Calculated properties

barium titanate [Amm2] (+4.5% shear, axes [010] and [001]) was studied in optPBE-vdW, where its strain energy per atom equals 1.570 meV per atom and its shear stress component equals 0.634 GPa. LaScP2 [P4/mmm] was studied in PBEsol, where its incompressibility equals 82 GPa. Within HSE06, Rb3CuI2 [Immm] is found to have a volume per atom of 50.6 Å³ per atom. ScRu2GeP [I4mm] was studied in PET-MAD-S 1.6 (machine-learned potential), where its elastic constant C44 equals 53.30 GPa, its Hill-averaged Poisson ratio equals 0.312, its vL (polycrystal) equals 5.737 km s⁻¹, its aggregate shear-wave velocity VS equals 2.999 km s⁻¹ and its θD from the mean sound velocity equals 398.2 K. Sc2SiSe [R-3m] was studied in HSE12, where its wavenumber of the lowest-lying optical phonon at the Brillouin zone centre (negative if imaginary) equals 158.4 cm-1. CsNaMg2Bi2 [P4mm] was studied in PET-OMat-S (machine-learned potential), where its wavenumber of the lowest-lying optical phonon at the Brillouin zone centre (negative if imaginary) equals 42.20 cm-1, its mean phonon thermal conductivity κph at a temperature of 300 K equals 1.132 W/m·K, its κ_lat ⊥ c at 300 K equals 1.510 W/m·K, its c-axis lattice thermal conductivity at 300 K equals 0.374 W/m·K and its κl,avg (300 K, no isotope scattering) equals 1.137 W/m·K. Within AM05, LiNbO3-type zinc metatitanate [R3c] (uniaxial [1-100] strain of -1.6%) is found to have a calculated bandgap energy of 2.91 eV. In experiments on unstrained ZnTiO3 (R-3), the band gap is 3.06 eV. Ni5In [Cmmm] was studied in PET-OMat-S (machine-learned potential) (remark: without LO-TO splitting), where its highest phonon wavenumber at q = 0 (without LO–TO splitting) equals 259 cm-1. anatase-type zirconia was studied in SCAN, where its volume per atom equals 14.3 Å³ per atom. Experiment gives ZrO2 (P21/c) a volume of 11.72 Å³/atom (diffraction). Ti3NbZn2 [P4/mmm] was studied in r2SCAN, where its formation energy per atom equals -0.13 eV/atom. Within LDA, Cs2CdHgSb2 [P-6m2] (in the unit cell of Rb2CdHgSb2) is found to have a calculated bandgap energy of 0.00 eV. zirconium monosilicide [F-43m] was studied in LAK (remark: doubtful: it includes the strain energy of another functional's geometry), where its formation energy per atom equals 0.32 eV/atom. In experiments on ZrSi (FeB type, Pnma), the formation enthalpy is -37 kcal/mol (298 K). Within LDA, SrAlSnH [P3m1] is found to have an electron band mass of 0.28 m_0. Within PBEsol, Ba4Sn2SeS7 [P1] (remark: without LO-TO splitting) is found to have a highest phonon wavenumber at q = 0 (without LO–TO splitting) of 360 cm-1. Ti2RhPtGa2 [P-6m2] ((0001) biaxial strain, ε∥ = +2.4%, ε⊥ = 0) was studied in r2SCAN (remark: without LO-TO splitting), where its highest phonon wavenumber at q = 0 (without LO–TO splitting) equals 289 cm-1. CaMgAsCl [R-3m] (at a pressure of 1.5 GPa) was studied in HSE06+D3, where its calculated smallest valence-to-conduction band gap at the same k-point equals 3.404 eV. RbTlPdF3Br [Pm] was studied in r2SCAN, where its calculated bandgap energy equals 1.64 eV. Cd2ZrO4 [Imma] was studied in r²SCAN+D3(BJ), where its volume per atom equals 14.1 Å³ per atom. Within r²SCAN+D3(BJ)-ATM, MgCd4Se5 [R3m] (ε_biax = -1.2% in the (0001) plane) is found to have a strain energy per atom of 2.197 meV per atom and a mean in-plane stress (negative in compression) of -1.056 GPa. HgZn4S5 [I-4] (+1.6% biaxial strain in the (001) plane, other dimensions held) was studied in PBEsol (remark: without LO-TO splitting), where its highest phonon wavenumber at q = 0 (without LO–TO splitting) equals 310 cm-1. Within MACE-MPA-0 (machine-learned potential), Sr2AsI [R-3m] is found to have a volume per atom of 36.4 Å³ per atom. Within PBEsol, In4AuAs5 [Imm2] is found to have an electronic DOS in a window of about ±0.4 eV centered on the Fermi energy of 0.397 states/eV per atom and a maximum phonon frequency at Γ (simulation cell) of 213.3 cm-1. Fe7Al2 [P-3m1] (ε_biax = +3.6% in the (0001) plane) was studied in r2SCAN (remark: without LO-TO splitting), where its highest phonon wavenumber at q = 0 (without LO–TO splitting) equals 340 cm-1. Within PBEsol, LaRuSi3 [I4mm] (remark: without LO-TO splitting) is found to have a highest phonon wavenumber at q = 0 (without LO–TO splitting) of 392 cm-1.